Computed values

Calculations on scheelite-type CaMoO4 with RPBE (remark: the highest of several in any direction) yield a LO phonon at Γ of 871 cm⁻¹.
With vdW-DF-cx, we obtain for trigonal MnBr2 (space group P-3m1, #164) a computed least direct gap of 1.94 eV. When MnBr2 (P-3m1) is measured, the band gap is 5.1 eV (film, 2 layers, 1.7 K, scanning tunnelling spectroscopy).
With r2SCAN, we obtain for diopside (CaMgSi2O6) (space group C2/c) a bulk modulus of 116 GPa. In the lab, CaMgSi2O6 (C2/c) shows a bulk modulus of 114 GPa (diopside, 298 K, isothermal).
With r2SCAN, we obtain for C15 LaPt2 (space group Fd-3m) a volume of 20.1 Å³ per atom. In the lab, it shows a volume of 19.43 Å³/atom (diffraction).
With r2SCAN+rVV10, Reuss's bound at 300 K, we obtain for A7 Sb a bulk modulus of 32 GPa. In experiments on Sb (R-3m), the bulk modulus is 38.3 GPa (298 K).
Calculations on triclinic Ba2B10O17 (space group P-1, #2) (based on the r2SCAN crystal structure) with G₀W₀@r2SCAN, plus r2SCAN's shift by spin-orbit coupling yield a computed band gap of 9.02 eV.
With BEEF-vdW, we obtain for orthorhombic CsCeCdSe3 (space group Cmcm, #63) a spin moment of Ce of 1.03 μB.
With rev-vdW-DF2, we obtain for rock-salt EuS (space group Fm-3m, #225) a TO phonon at Γ of 213 cm⁻¹. When it is measured, the zone-centre TO phonon is 186.5 cm⁻¹ (cubic, 2 K, IR measurement).
With PBEsol, we obtain for monoclinic LaPO4 (space group P2_1/c, #14) an energy of formation of -3.11 eV per atom. When LaPO4 (P21/c) is measured, the formation enthalpy is -1994 kJ/mol (powder, 298 K, oxide melt solution calorimetry).
With r2SCAN+D4, we obtain for cubic Laves phase NbCr2 a spin moment of Nb of 0.00 μB and a spin moment of Cr of 0.00 μB.
With HSE06, we obtain for Ni3V2O8 (space group Cmce) a volume of 10.7 Å³ per atom. Measurements on Ni3V2O8 (Cmce) find a volume of 10.74 Å³/atom (diffraction).
Calculations on HfAg (space group P4/nmm) with r2SCAN-L yield a lattice constant a of 3.429 Å and a lattice constant c of 6.655 Å.
With HSEsol, we obtain for brucite (Mg(OH)2) an isotropic shear modulus of 43.5 GPa, an isotropic Young's modulus of 104 GPa, an isotropic Poisson's ratio of 0.195, an elastic constant C11 of 176 GPa, an elastic constant C12 of 50.2 GPa and an elastic constant C13 of 13.4 GPa. In the lab, Mg(OH)2 (P-3m1) shows a shear modulus of 33.4 GPa (Brillouin elastic constants), a C11 of 156.7 GPa (brucite, trigonal, single crystal, 300 K, Brillouin scattering), a C12 of 44.4 GPa (brucite (CdI2-type, trigonal), single crystal, 300 K, Brillouin spectroscopy) and a C13 of 12 GPa (brucite, trigonal, single crystal, 300 K, Brillouin scattering).
Calculations on SrBi2Nb2O9 (space group Cmc21) (on the r2SCAN structure) with G₀W₀@r2SCAN, plus r2SCAN's shift by spin-orbit coupling yield a computed band gap of 3.99 eV. Experimentally, it has a band gap of 3.43 eV (orthorhombic).
Calculations on half-Heusler HfCoSb (space group F-43m) with HSEsol yield a bulk modulus of 168 GPa.
With OFR2, we obtain for C15 PrPt2 a lattice constant a of 7.737 Å. Measurements on it find a = 7.709 Å.
With AM05, we obtain for hP12-WB2 (space group P63/mmc) an elastic constant C33 of 741 GPa, an elastic constant C44 of 248 GPa and an elastic constant C66 of 234 GPa.
With r2SCAN, we obtain for marcasite-type FeSe2 (space group Pnnm, #58) a net moment of 0.00 μB per atom.
Calculations on tetragonal zircon BiVO4 (space group I4_1/amd, #141) with BEEF-vdW yield an isotropic shear modulus of 34.5 GPa, an isotropic Young's modulus of 93.0 GPa, an isotropic Poisson's ratio of 0.350, an elastic constant C11 of 168 GPa, an elastic constant C12 of 37.1 GPa and an elastic constant C13 of 77.4 GPa.
With r2SCANh, we obtain for orthorhombic TmFeO3 a lattice constant a of 5.542 Å, a lattice constant b of 7.536 Å and a lattice constant c of 5.188 Å. In experiments on TmFeO3 (Pnma), a = 5.576, b = 7.584, c = 5.251 Å (diffraction, on the paper's own axes).
With revPBE, we obtain for UB4 (space group P4/mbm) a lattice constant a of 7.066 Å and a lattice constant c of 3.976 Å. Measurements on it find a = 7.075, c = 3.979 Å (UB4 type, X-ray diffraction).
Calculations on skutterudite CoAs3 (space group Im-3) with LAK yield a bulk modulus of 102 GPa. In experiments on it, the bulk modulus is 101 GPa (skutterudite).
With PBE0, we obtain for demicheleite-(I) (BiSI) (space group Pnma, #62) (using the r2SCAN-rVV10 relaxed structure) (remark: it relaxed far from the starting structure) a computed least direct gap of 3.13 eV. In the lab, it shows a smallest direct gap of 1.63 eV (room-temperature photoluminescence peak).
Calculations on O3-LiVO2 with r2SCAN0 yield a computed least direct gap of 4.44 eV.